DFT results

Co in P4132, dilute Cu solute by r2SCAN meta-GGA → dissolution energy of copper 0.38 eV, ΔH_sol(Cu) at saturation 0.38 eV, misfit volume of Cu 1.4 Å^3, heat of solution at saturation minus that from the element 0.00 eV
γ-MoC in P-6m2 by r2SCAN+rVV10 → formation energy -0.19 eV/atom [experiment: formation enthalpy -8.4 kJ/mol (simple hexagonal, 298 K)]
ferroelectric orthorhombic HfO2 by r2SCAN meta-GGA → V/N 11.1 Å^3/atom [experiment: HfO2 (P21/c): volume 11.53 Å³/atom (diffraction)]
Zr8In4N5 in P3m1, ISPIN = 1 by r2SCAN meta-GGA → V/N 17.0 Å^3/atom
LiNbO3-type ZnSnO3 by r2SCAN+rVV10 → Wulff shape flatness 1.037
PrMnO4 in I41/amd by r2SCAN+rVV10 → electron effective mass for density of states calculations 8.28 mₑ, DOS effective mass md* for holes 7.92 mₑ, closest approach in energy of the next band to the lowest conduction band in the vicinity of the CBM 0.34 eV, smallest principal value of the conduction-band effective mass tensor 3.51 mₑ, electron effective mass in the heaviest direction 8.57 mₑ, energy of the lowest opposite-spin conduction state above the conduction band minimum 0.00 eV
CuInGeSe4 in I-4 by r2SCAN meta-GGA → formation energy -0.46 eV/atom
Co3AlSi5 in C2/c by r2SCAN meta-GGA → shear modulus G 63 GPa, modulus of elasticity in tension 169 GPa
Zr4CN3 in R-3m, (01-18) surface by r2SCAN meta-GGA (remark: on (01−18), next to C and Zr) → dissociation barrier of adsorbed H2 (r2SCAN) 0.47 eV, energy barrier for dissociating gaseous H2 on the surface (r²SCAN) 0.343 eV, r²SCAN co-adsorption energy of adjacent H2 fragments -0.03 eV, r2SCAN saddle-point energy for H2 dissociation 0.34 eV
ordered W0.75Mo0.25 (110) in Fm-3m by RPBE → energy of adsorption of CO (GGA-RPBE) -1.657 eV
In31MoTe16Se32 in Cm by HSE06 hybrid DFT → computed bandgap 1.57 eV
RuGa15Si8Te8 in C2 by r2SCAN+rVV10 → formation energy -0.13 eV/atom
Sr2FeTaO6 (010) in P21/c by r2SCAN+U → surface energy per unit area 1.37 J m-2
LiBa16Ag7Sc8O32 in I4/mmm by HSE06 hybrid DFT → computed band gap with SOC 3.17 eV
orthorhombic CdSnN2 by r2SCAN meta-GGA → V/N 15.6 Å^3/atom
Mg3BiSb in P3m1 by HSE06 hybrid DFT → computed bandgap 0.44 eV
Dy3Se2 in R-3m, (01-15) surface by r2SCAN meta-GGA (remark: on (01−15), next to Dy) → r²SCAN co-adsorption energy of adjacent H2 fragments -2.15 eV
CoIr3 in I4/mmm, dilute Zr solute by r2SCAN meta-GGA → dissolution energy of zirconium -1.88 eV, ΔH_sol(Zr) at saturation 1.33 eV, misfit volume of Zr 9.1 Å^3
Pb2IrO6 in Pnnm by r2SCAN meta-GGA → formation energy -0.96 eV/atom
Ti6Ir7Ga16 in Fm-3m, (331) surface by r2SCAN meta-GGA → surface energy per unit area 1.44 J m-2
Ba2MgMoO6 in Fm-3m, neutral O vacancy by r2SCAN meta-GGA → E_f(VX) for the most electronegative element X 4.94 eV
orthorhombic Ag2CrO4 by r2SCAN meta-GGA → V/N 13.7 Å^3/atom [experiment: volume 13.99 Å³/atom (diffraction)]
La3Zn2 in P4/mbm by r2SCAN meta-GGA → computed bandgap 0.00 eV
Ga4Sb3As in I-42m by r2SCAN meta-GGA → bulk modulus B 57 GPa
ordered In0.75Al0.25P in I-42m by fully quasi-harmonic phonons in HSE06 (with r2SCAN's k-mesh correction) → directionally averaged coefficient of linear thermal expansion at 300 K from HSE06 within the full quasiharmonic approximation 4.4 ×10⁻⁶ K⁻¹
Sc3Zr2Sb3 in P63/mcm, (0001) surface by RPBE → O adsorption energy (RPBE) -2.82 eV
C49-TiSi2 (010) by r2SCAN+rVV10 → surface energy per unit area 2.03 J m-2
CoNi3Ge4 in Pm, (210) surface, no spin by DFT (PBEsol) → surface energy per unit area 1.75 J m-2
Hf2ZrIrN in Cmcm by r2SCAN meta-GGA → net magnetic moment μ 0.00 μB/atom
TiMnIr2 in P4/mmm, (211) surface by r2SCAN meta-GGA → surface energy per unit area 2.62 J m-2
Ag2MgGeO4 in Pc by r2SCAN meta-GGA → density 5.67 g/cm³, signed distance to the hull of all other phases (positive above) 39 meV per atom, cohesive energy per atom 4.32 eV/atom
Mg2PN3 in Cmc21 by HSE06 hybrid DFT → computed bandgap 5.10 eV [experiment: optical gap 5.0 eV (at an unstated temperature, by diffuse reflectance spectroscopy)]